{"formula": "TaWMoP3", "sg": "P3m1", "case": "+1.5% uniaxial strain along [0001]", "xc": "PBEsol", "remark": "doubtful: the k-mesh, or the interpolation on it, may be too coarse", "electronic DOS in a window of about ±0.2 eV centered on the Fermi energy [states/eV per atom]": 0.431}
{"formula": "LaPt₃Ga₂", "sg": "No. 191", "case": "under biaxial strain of +2% in the (0001) plane", "xc": "PBEsol", "electronic DOS in a window of about ±0.2 eV centered on the Fermi energy [states/eV per atom]": 0.366, "energy relative to the unstrained structure [meV per atom]": 12.15, "⟨σ∥⟩ (tension positive) [GPa]": 5.141}
{"formula": "SnSi3CGe3", "sg": "Pmm2", "case": "-3.6% biaxial strain in the (001) plane, other dimensions held", "xc": "r2SCAN", "electronic DOS in a window of about ±0.2 eV centered on the Fermi energy [states/eV per atom]": 0.113, "⟨σ∥⟩ (tension positive) [GPa]": -8.613}
{"formula": "hcp Al", "experimental value": "Al (Fm-3m): shear modulus 27 GPa (291 K), Young's modulus 70 GPa (thin rod)", "xc": "PBEsol", "electronic DOS in a window of about ±0.2 eV centered on the Fermi energy [states/eV per atom]": 0.410, "average Fermi velocity [10⁵ m/s]": 15.03, "arithmetic mean of the Voigt and Reuss shear moduli [GPa]": 22.89, "Young's modulus (Voigt–Reuss–Hill average) [GPa]": 62.63, "elastic constant C11 [GPa]": 121.7, "elastic constant C12 [GPa]": 61.84}
{"formula": "RuCoSi₂Sb₂", "sg": "No. 160", "case": "under biaxial strain of -1% in the (0001) plane", "xc": "PBEsol", "electronic DOS in a window of about ±0.2 eV centered on the Fermi energy [states/eV per atom]": 0.324, "energy relative to the unstrained structure [meV per atom]": 0.753, "⟨σ∥⟩ (tension positive) [GPa]": -0.397}
{"formula": "CoAl", "sg": "No. 166", "case": "under biaxial strain of +2% in the (0001) plane", "xc": "PBE", "electronic DOS in a window of about ±0.2 eV centered on the Fermi energy [states/eV per atom]": 0.810, "average Fermi velocity [10⁵ m/s]": 3.652, "degree of spin polarisation around EF [%]": -38.46, "maximum local spin moment [μ_B]": 0.752}
{"formula": "face-centered cubic Au", "case": "pressurized to 2.5 GPa", "xc": "r2SCAN", "electronic DOS in a window of about ±0.2 eV centered on the Fermi energy [states/eV per atom]": 0.268, "average Fermi velocity [10⁵ m/s]": 14.28}
{"formula": "rock-salt FeO", "case": "under uniaxial strain of +3% in the [111] direction", "experimental value": "FeO (Fm-3m): ordered moment 4.03 μB (for Fe, for the composition Fe₀.₉₉O, at 8 K, by neutron diffraction, on a powder)", "xc": "PBEsol", "electronic DOS in a window of about ±0.2 eV centered on the Fermi energy [states/eV per atom]": 0.661, "average Fermi velocity [10⁵ m/s]": 2.922, "degree of spin polarisation around EF [%]": -92.68, "maximum local spin moment [μ_B]": 3.604, "energy relative to the unstrained structure [meV per atom]": 2.713, "σ_uniaxial (tensile > 0) [GPa]": 2.935}
{"formula": "Sn₃C₂Ge", "sg": "No. 156", "xc": "PBE", "electronic DOS in a window of about ±0.2 eV centered on the Fermi energy [states/eV per atom]": 0.258}
{"formula": "WC-type VN", "sg": "No. 187", "case": "under uniaxial strain of +3% in the [11̄00] direction", "xc": "rSCAN", "electronic DOS in a window of about ±0.2 eV centered on the Fermi energy [states/eV per atom]": 0.114}
{"formula": "Lu2AsBi", "sg": "R-3m", "case": "on the lattice of Lu2PBi", "xc": "PBE+D3", "electronic DOS in a window of about ±0.2 eV centered on the Fermi energy [states/eV per atom]": 0.209, "average Fermi velocity [10⁵ m/s]": 6.962}
{"formula": "GeSi₄C₅", "sg": "No. 8", "case": "under biaxial strain of +3% in the (100) plane", "xc": "GFN1-xTB (tight binding)", "electronic DOS in a window of about ±0.2 eV centered on the Fermi energy [states/eV per atom]": 0.074, "energy relative to the unstrained structure [meV per atom]": 10.55, "⟨σ∥⟩ (tension positive) [GPa]": 3.304}